First-principles data

As measured, Na4TeO5 (P-1) has a = 5.563, b = 5.714, c = 8.462 Å (on the paper's own axes). Calculations on Na₄TeO₅ (P1̄, no. 2) (at 16 gigapascals) with DFT-PBE yield a lattice constant a of 5.468 Å, a lattice constant b of 5.404 Å, a lattice constant c of 8.200 Å, a density of 4.648 g/cm³, a mean distance to the nearest neighbour of 2.044 Å and a shortest distance from O to its first shell of neighbours of 1.898 Å.

With PBE+D3, we obtain for Al₃B₅N₈ (P3m1, no. 156) a calculated band gap of 0.00 eV.

Calculations on Hf₂SiN₄ (Fd3̄m, no. 227) (constrained to the Ge₂SiN₄ lattice) with HSEsol yield a calculated band gap of 0.00 eV.

With rev-vdW-DF2, we obtain for ordered W₀.₂₅Mo₀.₇₅S₂ (Pmm2, no. 25) ((010)-plane biaxial strain: +0.75%) a volume of 18.1 Å³ per atom.

With PW91, we obtain for TiZn (P-6m2) (remark: doubtful: it includes the strain energy of another functional's geometry) an energy relative to the CsCl type structure of 170.3 meV/atom.

Calculations on gallium phosphide (P6₃mc, no. 186) (constrained to the GaAs lattice) with DFT-PBE yield a lowest optical phonon at the zone centre (negative if imaginary) of 82.68 cm⁻¹.

With vdW-DF-cx, we obtain for NbTaO₅ (Pm, no. 6) (+3% strain along the [001] axis, no transverse cell relaxation) (remark: doubtful) an electron effective mass of 0.51 electron masses.

Calculations on Ag2PdO2 (Immm) (at 8 GPa) with DFT-PBE (remark: without LO-TO splitting) yield a highest zone-center phonon of 471 cm⁻¹.

Calculations on Ge₂VSbTe₅ (P3m1, no. 156) ((0001)-plane biaxial strain: -0.8%) with DFT (LDA) yield a calculated band gap of 0.00 eV.

With PW91, we obtain for SnCdCu₂O₄ (P3̄m1, no. 164) (ε_biax = +1.5% in the (0001) plane, all other strains zero) a magnetic moment of 0.00 μB per atom.

In the lab, Al0.5In0.5N (alloy, wurtzite, P63mc) shows an optical gap of 2.56 eV (film, sputtered on sapphire, degenerate n-type 10^20-10^21 cm-3, Burstein-Moss shifted). With DFT-PBEsol, we obtain for InAlN2 (P3m1) a calculated smallest direct gap of 0.844 eV.

With HSE06@PBE, we obtain for ordered Ga₀.₅Al₀.₅N (P3m1, no. 156) ((112̄0)-plane biaxial strain: +2%) a calculated band gap of 3.80 eV.

Experiment gives ZrOS (P213) a volume of 15.40 Å³/atom (diffraction). With DFT-PBEsol, we obtain for zirconium oxysulfide (P4̄m2, no. 115) a volume of 18.9 Å³ per atom.

With rVV10, we obtain for Ga₂B₂N₃As (Pmm2, no. 25) (at 2 gigapascals) an electron effective mass of 0.27 electron masses.

Measurements on ZrN (Fm-3m) find a volume of 11.99 Å³/atom (diffraction). With SCAN, we obtain for rocksalt zirconium nitride a volume of 12.0 Å³ per atom.

Calculations on KNCO (R3m, no. 160) with DFT-PBEsol (remark: doubtful) yield a hole mass (harmonic mean over directions) of 2.648 m_e.

Calculations on cubic VSrO₃ ((110)-plane biaxial strain: -1%) with DFT-PBE yield a calculated band gap of 0.00 eV.

With HSEsol, we obtain for a two-dimensional (2D) nanosheet of SnSSe a calculated band gap of 1.63 eV.

With DFT-PBEsol, we obtain for ordered SrHf₀.₅Ti₀.₅O₃ (P4/mmm, no. 123) (+1.5% [100] uniaxial strain) a hole mass (harmonic mean over directions) of 1.228 m_e, an energy relative to the unstrained cell of 2.202 meV/atom and a uniaxial stress, positive in tension of 3.865 GPa.

Calculations on cesium oxide (R3̄m, no. 166) (+1.5% [11̄00] uniaxial strain) with DFT-PBE yield a lowest optical phonon at the zone centre (negative if imaginary) of 46.71 cm⁻¹.

Calculations on Ru₄Mo₃Ti (Cmmm, no. 65) (constrained to the TiNb₃Ru₄ lattice) with DFT (LDA) yield a density of states within about 0.2 eV of the Fermi level of 0.699 states/eV per atom.

Calculations on Ga₄NPAs₂ (R3m, no. 160) with DFT-PBE yield a volume of 20.0 Å³ per atom.

Calculations on BaSbCl (Cc, no. 9) (+1.5% [010] uniaxial strain) with DFT-PBE yield a lowest optical phonon at the zone centre (negative if imaginary) of 25.90 cm⁻¹.

With DFT (LDA), we obtain for ordered MoTa₀.₅Nb₀.₅O₄ (Cmm2, no. 35) ((001)-plane biaxial strain: -1.5%) a density of states within about 0.4 eV of the Fermi level of 0.387 states/eV per atom, an energy relative to the unstrained cell of 4.151 meV/atom and a mean in-plane stress, positive in tension of -3.066 GPa.